According to GFN1-xTB (tight binding), hexagonal BAs (space group P63/mmc) has a minimum optical phonon frequency ω_min at the Γ point (imaginary modes negative) of -205.0 cm^-1. According to r²SCAN, a 2D form of Bi2Te3 has an IP of 5.59 eV. According to LDA, Mn2PtNi (space group Pmmm) (remark: doubtful) has a mean atomic volume of 11.4 A^3/atom. At the HSE03 level, BaSrZrHfO6 (space group Pmmm) shows a computed Eg (direct) of 4.799 eV. At the r²SCAN level, trigonal Cd2HgSeTe2 (space group P3m1) (+1.5% biaxial strain in the (0001) plane, other dimensions held) (remark: doubtful: the gap is so narrow that the bands may be crossed or inverted) shows a computed band-gap energy of 0.10 eV. According to HSE06, tetragonal SrZrO2Se (space group P4/mmm) has a computed Eg (direct) of 3.390 eV. According to EAM (force field), tetragonal FePdNiPt (space group P4/mmm) (+1.2% biaxial strain in the (001) plane) has a mean atomic volume of 13.1 A^3/atom. At the PBEsol level, orthorhombic AuAg2Bi2 (space group Cmce) (-1.2% biaxial strain in the (100) plane) shows a strain energy of 2.570 meV per atom and a mean in-plane stress (negative in compression) of -1.518 GPa. At the PBEsol level, a 2D form of ordered PbS0.5Se0.5 (+1% biaxial strain in its plane) (remark: doubtful) shows an IP of 4.45 eV. According to PBE, tetragonal CoNi2Si6 (space group I4/mmm) has a mean atomic volume of 13.1 A^3/atom. According to PBEsol, monoclinic NbV3Se8 (space group C2/m) has a ρ_calc of 6.344 g/cm³, a mean nearest-neighbour distance of 2.470 Å, a cell parameter a of 10.95 Å, a unit-cell parameter b of 6.674 Å, a lattice constant c of 6.287 Å and an angle between the a and c axes of the conventional cell of 90.20 degrees. According to Stillinger-Weber (force field), trigonal ordered ZnS0.5Se0.5 (space group P3m1) has a mean atomic volume of 21.3 A^3/atom. At the PBEsol level, monoclinic TaVS5 (space group Pm) shows a shortest S nearest-neighbour distance of 2.200 Å and a first-shell S bond distance (max.) of 2.380 Å. At the SevenNet-0 (machine-learned potential) level, trigonal S (space group P3121) (remark: doubtful: it relaxed to a cell whose proportions differ from the given one's by over 8%) shows a mean atomic volume of 31.4 A^3/atom. As measured, S (Fddd) has a volume of 25.52 Å³/atom (diffraction). At the PET-OMAD-S (machine-learned potential) level, rhombohedral ordered PdSe0.75S1.25 (space group R3) (+0.8% biaxial strain in the (0001) plane) shows a mean atomic volume of 17.9 A^3/atom. According to PBE+U, tetragonal BaLuNi2O5 (space group P4/mmm) has a ΔHf of -2.34 eV/atom.